Si: silicon with 4 C added, structure 827dd1 | r2SCAN | total energy change from the initial state: -6.11 eV
AuSbTe (C2/c) | HSE06 | calculated direct gap E_g^dir: 0.70 eV
rock-salt YO | PBE | E_f: -2.8 eV/atom
rock-salt YTe | r²SCAN+rVV10 | magnetic moment: 0.0 Bohr magnetons per atom
RaSrO2 (P4/nmm) | r2SCAN | crystallographic density D_x: 6.99 g cm⁻³ | cohesive energy: 4.93 eV/atom
BaPt2As2(201) slab (P4/nmm) | r2SCAN | surface energy γ: 0.6 J/m^2
MoNi3Ge4 (Pm) | r2SCAN | magnetic moment: 0.0 Bohr magnetons per atom
KSiBO4 (P312) | r2SCAN | mean atomic volume: 12 Å³ per atom
Pb2TeI2 (P-3m1) | r²SCAN+rVV10 | E_f: -0.6 eV/atom
α-HfNBr(001) slab | r²SCAN+D4 | surface energy γ: 0.1 J/m^2
SrNi2Sb2 (I4/mmm) | r²SCAN+rVV10 | E_f: -0.6 eV/atom
AlSb with 10^19.95 zinc dopant atoms per cubic centimetre, synthesized at 900 °C with the anion share set to 0.6 | HSE (33% exact exchange) defect energies in mass action | log₁₀(p/cm⁻³): 19.95 | thermodynamic supersaturation: -0.188 eV
B2 NiGa (Pm-3m), (111) surface, no spin | r2SCAN | work function Φ: 4.6 eV
GaAs–50% GaP solid solution with 10^18.75 cm⁻³ Be doping, grown at 850 °C (anion share 0.5) | Our DFT code (r²SCAN) | log₁₀(p/cm⁻³): 18.75 | thermodynamic supersaturation: -0.773 eV
pyrite-type MgO2(100) slab | r2SCAN | surface energy γ: 1.0 J/m^2
TlNi2Se2 (I4/mmm) | PBE | E_f: -0.3 eV/atom
NV⁻ in diamond with back Si+Si+Si at (+2, +2, +2)% strain | Our DFT code (PBE) | zero-phonon line: 1.131 eV | Huang-Rhys (HR) factor S: 1.55 | Stark dipole moment along z: 3.00 D
H-Si(O)(O)-O-Si-Br dimer structure at +0.5% strain | PBE | ΔE(strain + steric): 0.51 eV per dimer
La3Bi (Pm-3m) | PBE | crystallographic density D_x: 7.93 g cm⁻³ | cohesive energy: 4.33 eV/atom | Fermi-level density of states: 1.34 per eV per atom
AgAlI4 (I-42m) | HSE06+D3 | mean atomic volume: 37 Å³ per atom
4H-SiC | HSE06 | calculated direct gap E_g^dir: 4.37 eV [experiment: SiC (3C, F-43m): smallest direct gap 6.0 eV (298 K)]
Ru4SiP(010) slab (P21/m) | RPBE | RPBE ΔE_ads(*N): -0.44 eV | RPBE ΔE_ads(*O): -0.06 eV | nitrogen adsorption energy minus oxygen adsorption energy calculated with the RPBE functional: -0.38 eV
BeO(100) slab (Pbam) | r²SCAN+rVV10 | surface energy γ: 1.4 J/m^2
LiPtBi (P4/nmm) | r²SCAN+rVV10 | E_f: -0.4 eV/atom
NdCoAl4 (Pmma), hydrogen interstitial defect (H_i) | r2SCAN (remark: 4f moments left out) | interstitial hydrogen binding energy: -0.29 eV | volume occupied by a single inserted H atom: 2.2 Å³ | change in total magnetization of the cell upon insertion of one H atom: 0.00 μ_B
Sr2AgO2At (R-3m) | r2SCAN | magnetic moment: 0.0 Bohr magnetons per atom
CrVO5 (Pmn21) | r²SCAN+U | mean atomic volume: 13 Å³ per atom
LaPtIn (P-62m) | r²SCAN+rVV10 | E_f: -1.1 eV/atom
stannite-type CuZn2GaSe4 | r²SCAN+rVV10 | mean atomic volume: 22 Å³ per atom
BeUO4 (Cmcm), compare: mixture | RPBE against the same mixture | ΔE_RPBE vs. competing-phase mixture: 27 meV per atom
Sr3(BO3)2 (R-3c) | r2SCAN | mean atomic volume: 13 Å³ per atom [experiment: volume 13.48 Å³/atom (diffraction)]
Cl/Si1Ge1/H (strain ε = −1.5%, hole concentration p = 8×10¹² cm⁻²) | VASP (PBE, rigid bands) | Stark shift of the band gap: -57 meV